We ran WC on InGeTe$_{2}$ in Imma (remark: doubtful: it includes the strain energy of another functional's geometry) and found that its energy difference ΔE with respect to the R$\bar{3}$m ordered configuration is 1.365 meV per atom.
When SnCo$_{2}$Fe in P4/mmm is calculated with DFT-PBEsol, the DOS within ~0.2 eV of E$_{F}$ is 0.909 states/eV per atom, the mean Fermi speed is 2.493 10⁵ m/s, the spin polarization near the Fermi level is -56.89 %, the Hill shear modulus is 65.04 GPa, the Hill-averaged Young's modulus is 173.4 GPa and the c$_{11}$ is 270.2 GPa.
We ran DFT-r2SCAN on InAl3Sb3As in P3m1 (+2% biaxial strain in the (11-20) plane) and found that its strain energy E$_{s}$ is 8.139 meV per atom and its mean in-plane normal stress in the tension-positive convention is 2.172 GPa.
We ran DFT-HSE06 on GaZn$_{2}$AgO$_{4}$ in Aem2 and found that its theoretical band gap E$_{g}$ is 1.55 eV.
We ran MACE-MPA-0 (machine-learned potential) on InLaCs$_{2}$I$_{6}$ in P4/mmm and found that its volume per atom is 56.3 Å³/atom.
When Pt$_{3}$TcO$_{6}$ in Cmmm (ε$_{biax}$ = +1.5% in the (010) plane) is calculated with DFT-HSE06, the volume per atom is 11.3 Å³/atom.
We ran r²SCAN+D3(BJ) on Hf3Ti2Se9Te in P3m1 (-4.5% uniaxial strain along [11-20]) and found that its a is 3.677 angstrom, its lattice parameter c is 31.24 angstrom, its density is 6.867 g/cm3, its mean nearest-neighbor separation is 2.607 angstrom, its d$_{min}$(Te–first shell) is 2.770 angstrom and its maximum first-shell Te–neighbour separation r$_{max}$ is 2.805 angstrom.
We ran PET-OMAD-S (machine-learned potential) on Bi$_{4}$Ga$_{4}$CdSe in R3m and found that its lowest optical-branch frequency at the BZ center (negative for an imaginary mode) is 19.28 cm-1.
We ran optB88-vdW on LaAuAl in P-6m2 and found that its volume per atom is 24.5 Å³/atom.
We ran DFT-PBEsol on AlZnY in P6$_{3}$/mmc (ε$_{biax}$ = -2.4% in the (0001) plane) and found that its volume per atom is 19.5 Å³/atom.
We ran DFT-r2SCAN on Ni$_{4}$BGe in P4/mmm and found that its volume per atom is 11.2 Å³/atom.
When Cu$_{3}$Au in I4/mmm (+4.5% [001] uniaxial strain) is calculated with DFT-r2SCAN, the mean strain normal to the load axis is -1.711 %.
When Al$_{2}$GaN$_{3}$ in P3m1 is calculated with HSE06@PBE, the theoretical E$_{g}$ (direct) is 4.343 eV. As measured, Al2GaN3 (alloy, P63mc) has a band gap of 4.87 eV (film, optical transmittance and reflectance).
When Pb2CaNP in P4/mmm (on the lattice of Pb2CaNAs) is calculated with DFT-HSE06, the theoretical band gap E$_{g}$ is 0.00 eV.
We ran DFT-PBEsol on LiGe$_{6}$ in Cmcm and found that its volume per atom is 21.6 Å³/atom.
We ran DFT-PBEsol on Hg2Cd6S7Se in P3m1 (remark: doubtful: the gap is so narrow that the bands may be inverted) and found that its average electron effective mass is 0.06 m_e.
We ran rev-vdW-DF2 on Zr$_{3}$HfS$_{3}$Se$_{5}$ in Cm (+4.5% shear, axes [010] and [100]) and found that its strain energy E$_{s}$ is 1.847 meV per atom and its shearing stress is 0.543 GPa.
We ran r²SCAN+SOC on Mo2NiPt in Pmm2 (at 4 GPa) and found that its DOS within ~0.2 eV of E$_{F}$ is 0.756 states/eV per atom and its mean Fermi speed is 3.423 10⁵ m/s.
When CdBa$_{2}$Br$_{6}$ in P$\bar{3}$1m is calculated with r²SCAN+rVV10, the volume per atom is 38.0 Å³/atom.
When CH$_{3}$N$_{3}$O$_{2}$Se in P$\bar{1}$ is calculated with r²SCAN+D3(BJ)-ATM, the volume per atom is 11.7 Å³/atom.
When TiHfS$_{2}$Se$_{2}$ in Cm is calculated with SCAN+rVV10 (remark: doubtful: the gap is so narrow that the bands may be inverted), the hole conductivity effective mass (directional harmonic mean) is 0.251 m_e.
When Rb2KI3Br6 in C2/m is calculated with DFT-r2SCAN, the average electron effective mass is 0.90 m_e.
When θ-Al2Cu in I4/mcm is calculated with DFT-PBEsol, the volume per atom is 14.5 Å³/atom. When it is measured, the volume is 14.96 Å³/atom (diffraction).
We ran DFT-PBEsol on Sn2SeSO10 in C2, #5 (at a pressure of 1.5 GPa) and found that its theoretical band gap E$_{g}$ is 2.32 eV.